formula & space group & system & functional & remark & result & measured \\
\hline
lead titanium tantalum oxide Pb$_2$TiTaO$_6$ & P4/mmm, No. 123 & - & r²SCAN & doubtful: it includes the strain energy of another functional's geometry & ΔH$_f$ -2.5 eV atom⁻¹ & - \\
indium gallium phosphide InGa$_5$P$_6$ & Cm, No. 8 & (001) in-plane biaxial strain of +1.5% & GGA-PBE & - & atomic volume 22 Å³/atom & - \\
YPbPS & P4/mmm, No. 123 & (001) plane strained biaxially by -4.5%, remaining dimensions unchanged & MACE-MPA-0 (machine-learned potential) & without LO-TO splitting & ω$_{max}$(Γ) 247 cm-1 & - \\
4H-ZnS & - & initial space group P63mc, form 1 & GGA-PBE & - & bulk modulus K 70 GPa & ZnS (phase not stated): bulk modulus = 77.6 GPa \\
tantalum platinum telluride TaPtTe$_4$ & P2/m, No. 10 & - & PBE+D3(BJ) & - & atomic volume 26 Å³/atom & - \\
CsHg4As3 & P4/mmm & on the lattice of CsCd4As3 & GGA-PBE & without LO-TO splitting & ω$_{max}$(Γ) 146 cm-1 & - \\
nickel molybdenum silicide Ni$_6$MoSi$_6$ & P6/mmm, No. 191 & - & MACE-MPA-0 (machine-learned potential) & - & ΔH$_f$ -0.5 eV atom⁻¹ & - \\
CaCu5-type YCo$_5$ & - & uniaxial [0001] strain of -2.25% & SevenNet-0 (machine-learned potential) & - & atomic volume 14 Å³/atom & unstrained YCo5 (P6/mmm): volume = 14.02 Å³/atom (diffraction) \\
hafnium platinum selenide HfPtSe$_4$ & - & 2D form & SCAN & - & ΔH$_f$ -0.9 eV atom⁻¹ & - \\
hexagonal WC & - & (0001) in-plane biaxial strain of -0.5% & GGA-PBE & - & atomic volume 10 Å³/atom & unstrained WC (P-6m2): volume = 10.32 Å³/atom (diffraction) \\
copper indium selenide CuInSe$_2$ & P$\bar{4}$m2, No. 115 & - & PBEsol+D3 & - & minimum optical phonon frequency ω$_{min}$ at the Γ point (imaginary modes negative) 45.58 cm-1 & - \\
ordered Cd$_{0.5}$Zn$_{0.5}$SnO$_3$ & R3, No. 146 & (10$\bar{1}$0) in-plane biaxial strain of -0.75% & SevenNet-l3i5 (machine-learned potential) & - & atomic volume 13 Å³/atom & - \\